First-principles data

ZnCd₃S₄ in Cm, neutral antisite S on the Cd sublattice (S_Cd) (site 2 of 3), 32-atom cell by r2SCAN => average outward displacement of the defect's nearest neighbors 0.187 Å, maximum atomic displacement in the host lattice 1.585 Å
ZrMoS₄ in Pmma, two-dimensional structure, 2 layers by LDA => vacuum work function 6.40 eV
La₂Pt₃AuSi₄ in C2, neutral N interstitial (Nᵢ), 30-atom cell by PBEsol => maximum atomic displacement in the host lattice 0.205 Å
antifluorite magnesium germanide by r2SCAN => lattice constant a 6.367 Å, mass density 3.120 g/cm3, ⟨dNN⟩ 2.757 Å, minimum interatomic distance 2.757 Å [measured: a = 6.378 Å (300 K), density 3.08 g/cm³ (antifluorite)]
Sc₂Al₃InN₆ in P1 by MACE-MPA-0 (machine-learned potential) => volume 12.6 Å^3/atom
Mg₂SnSiN₄ in I-4, (100) facet, 11.8 Å film by PBEsol => calculated band gap 0.18 eV
Ti₄CN₃ in P-3m1, neutral vacant N site (Va_N) (site 2 of 2), 32-atom cell, from the pure elements by PBEsol => formation enthalpy 3.44 eV
Ni3SnPbS2 in R-3m by SevenNet-0 (machine-learned potential) => volume 17.4 Å^3/atom
SrPd₂AsP in I4mm, neutral Sr self-interstitial (Srᵢ), 25-atom cell, from the pure elements by r2SCAN => formation enthalpy 3.27 eV
B2 cobalt aluminide in Pm-3m by PET-OMat-S (machine-learned potential) => volume 11.6 Å^3/atom
hcp zinc, (0001) facet, 9.9 Å film by PBE+D3(BJ) => calculated band gap 0.00 eV [measured: bulk Zn (P63/mmc): band gap 0 eV (a metal, no gap)]
ilmenite-type lithium metaarsenate in R-3, (11-20) facet, 9.6 Å film by LDA => γ_surf 1.30 J m⁻²